Computed values

r²SCAN predicts that CeHS (#194) has a magnetisation of 0.22 T.
r2SCAN+rVV10 gives EuAgSb (P63/mmc) a shear modulus of 32.8 GPa, a Young's modulus of 81.3 GPa, a Poisson ratio of 0.24, a density of 8.01 g/cm³, a hydrostatic bulk modulus of 45.9 GPa and a universal anisotropy index of 0.67. Measurements on EuAgSb (P63/mmc) find a shear modulus of 30.4 GPa (hexagonal, Ag site fully occupied, ceramic, ultrasonic sound velocities), a Young's modulus of 75.5 GPa (hexagonal, Ag site fully occupied, ceramic, ultrasonic sound velocities), a Poisson's ratio of 0.24 (polycrystal, from ultrasonic longitudinal and shear sound speeds) and a bulk modulus of 48.9 GPa (hexagonal, Ag site fully occupied, ceramic, ultrasonic sound velocities).
r²SCAN gives CoNi$_5$ (#187) a shear modulus of 96.1 GPa, a Young's modulus of 251 GPa, a Poisson ratio of 0.31, a density of 9.23 g/cm³, a hydrostatic bulk modulus of 218 GPa and a universal anisotropy index of 0.47.
r2SCAN+rVV10 predicts that In$_3$Te (#74) has a unscreened plasma energy of free electrons of 4.88 eV, a least unscreened plasma energy over polarisations of 4.32 eV, a lowest plasmon of 12.25 eV, a plasmonic quality −ε1/ε2 at 633 nm of 0.08, a sunlight absorbed by an opaque piece of 34 % and a daylight through a 10 nm film of 14 %.
r²SCAN predicts that CeRhPbH$_2$ (#194) has a net moment of 0.23 μB per atom.
r²SCAN gives AgGa6Sn (P-1) an elastic constant (C24) of 1.7 GPa, an elastic constant (C25) of 3.4 GPa, an elastic constant (C26) of 5.6 GPa, an elastic constant (C34) of 5.8 GPa, an elastic constant (C35) of 5.3 GPa and an elastic constant (C36) of -2.7 GPa.
r2SCAN shifted to the HSE06 gap + spin-orbit coupling gives C$_8$H$_{20}$AgBiI$_5$N (#2) a refractive index at 589 nm (at 19° from b) of 2.25, a refractive index at 589 nm (at 34° from c) of 2.28 and a refractive index at 589 nm (at 41° from a) of 2.39.
r2SCAN + spin-orbit coupling gives MgAl(HPO4)(PO4)·2H2O (P21) a valence spin splitting of 0.00 meV and a conduction spin splitting of 0.00 meV.
r²SCAN gives Sr$_2$Mg$_4$Sn$_3$Ge (#115) a quadrupole coupling size (Ge) of 70.5 MHz and a highest NQR line (Ge) of 11.7 MHz.
r²SCAN gives Ag$_2$GeF$_7$ (#15) a mean electron mass of 49.00 electron masses.
r²SCAN predicts that LiTlS$_2$ (#122) has a mean electron mass of 0.32 electron masses.
r²SCAN predicts that ScCo$_2$Sn$_2$ (#59) has a field gradient Vzz (Sc) of 2.37 ×10²¹ V/m², a field gradient's asymmetry (Sc) of 0.66, a quadrupole coupling size (Sc) of 12.6 MHz and a highest NQR line (Sc) of 2.58 MHz.
r²SCAN gives Sr2Ag3Al (Cm) an electrons per atom (filled shells, Ag 4d) of 9.9, a band centre from the Fermi level (filled shells, Ag 4d) of -4.97 eV, an electrons per atom (filled shells, Al 3p) of 3.0 and a band centre from the Fermi level (filled shells, Al 3p) of -1.76 eV.
r2SCAN+rVV10 predicts that AuSbS2 (C2/c) has a volume of 25.0 Å³ per atom.
r²SCAN gives Sc$_5$Ir$_6$Al (#71) an elastic constant (C11) of 317 GPa, an elastic constant (C12) of 134 GPa, an elastic constant (C13) of 121 GPa, an elastic constant (C22) of 302 GPa, an elastic constant (C23) of 132 GPa and an elastic constant (C33) of 320 GPa.
r²SCAN gives MnCuAuZn (F-43m) a magnetisation of 0.82 T and a spin polarisation at Fermi level of -23 %.
r²SCAN gives CeRhSn$_2$ (#63) a field gradient Vzz (Rh) of -5.05 ×10²¹ V/m² and a field gradient's asymmetry (Rh) of 0.68.
r²SCAN gives BaSrO$_2$ (#166) an electrons per atom (filled shells, Ba 5p) of 5.9, a band centre from the valence band top (filled shells, Ba 5p) of -10.71 eV, an electrons per atom (filled shells, O 2p) of 5.4 and a band centre from the valence band top (filled shells, O 2p) of -0.69 eV.
r²SCAN predicts that Ca$_2$LaNi$_2$Pt$_7$ (#166) has a mean Bader charge (Ca) of 1.42 e, a mean Bader charge (La) of 1.70 e, a mean Bader charge (Ni) of 0.15 e and a mean Bader charge (Pt) of -0.69 e.
r²SCAN predicts that NdIr2 (Fd-3m) has an elastic constant (C11) of 288 GPa, an elastic constant (C12) of 155 GPa and an elastic constant (C44) of 94.5 GPa.
r²SCAN predicts that BaRh$_2$In$_9$ (#191) has a nearest neighbours (Rh–In) of 2.57 Å and a nearest neighbours (Ba–In) of 3.86 Å.
r2SCAN+rVV10 gives Cu2MoS4 (P-42m) a theoretical least direct gap of 1.57 eV.
r2SCAN shifted to the HSE06 gap predicts that KCuSc$_2$S$_4$ (#63) has a refractive index at 589 nm (along a) of 2.87, a refractive index at 589 nm (along b) of 2.78 and a refractive index at 589 nm (along c) of 2.98.
r²SCAN gives Sr$_2$MgPd$_3$Sn$_4$ (#115) a states at the Fermi level of 0.46 per eV per atom.